tetragonal silver zirconium phosphide AgZrP2 (P4/nmm) by hybrid DFT (HSE06) => near-Fermi-level density of states (DOS, window half-width ≈ 0.2 eV) 0.250 states/eV per atom
cubic ScB12, at 1.5 GPa by MACE-MPA-0 (machine-learned potential) => mean atomic volume 7.8 Å^3/atom [experiment: ScB12 (Fm-3m) at ambient pressure: volume 7.80 Å³/atom (diffraction)]
orthorhombic niobium vanadium germanide NbV2Ge (Ama2) by r2SCAN+D3(BJ) => near-Fermi-level density of states (DOS, window half-width ≈ 0.2 eV) 1.214 states/eV per atom
cubic ScAgLi2 intermetallic (Fm-3m) by DFT-PBEsol (remark: doubtful) => mean atomic volume 16.8 Å^3/atom
orthorhombic Ti2Fe7 intermetallic (Fmmm) by DFT-PBEsol => magnetization M 1.11 μB per atom
cubic silver thallium zirconium sulfide Ag3TlZrS4 (P-43m), -0.5% equibiaxial strain in (001) by LAK (remark: doubtful) => average electron effective mass 0.70 mₑ
trigonal Li2ThBi2 intermetallic (P-3m1), at 1 GPa by LDA+SOC => mean atomic volume 26.0 Å^3/atom
ZrAuGa (P63/mmc) by revTPSS => near-Fermi-level density of states (DOS, window half-width ≈ 0.2 eV) 0.767 states/eV per atom
tetragonal Ta2Y3N5O2 (I4/mmm) by rMS-RPBEl => average electron effective mass 0.14 mₑ
monoclinic Hf2PtNi intermetallic (P21/m) by DFT (r2SCAN) => formation energy from the elements -0.88 eV/atom
rhombohedral lanthanum chromium hydride LaCrH6 (R-3m) by DFT (r2SCAN) (remark: not the ground state) => Debye temperature ΘD from the average sound velocity 452.0 K
orthorhombic Nb2Rh intermetallic (Fmmm) by PET-OMat-S (machine-learned potential) => bulk modulus B 193 GPa
Ca4SnGeTe6 (C2/m) by hybrid DFT (HSE06) (remark: doubtful) => average electron effective mass 0.13 mₑ
TiC (P63/mmc) by BLYP => longitudinal sound speed in the polycrystalline material 9.213 km/s, shear sound speed (polycrystalline) 5.343 km/s, Debye temperature ΘD from the average sound velocity 788.6 K [experiment: TiC (Fm-3m): longitudinal speed of sound 10.12 km/s (ceramic, ultrasonic pulse-echo), transverse speed of sound 6.1 km/s (ceramic, 96% dense, pulse-echo ultrasonic), Debye temperature 929 K (300 K)]
orthorhombic W3Ru3AgAl intermetallic (Pmm2) by TM => near-Fermi-level density of states (DOS, window half-width ≈ 0.2 eV) 0.929 states/eV per atom
SiSe (Imma) by DFT (LDA) => mean atomic volume 25.5 Å^3/atom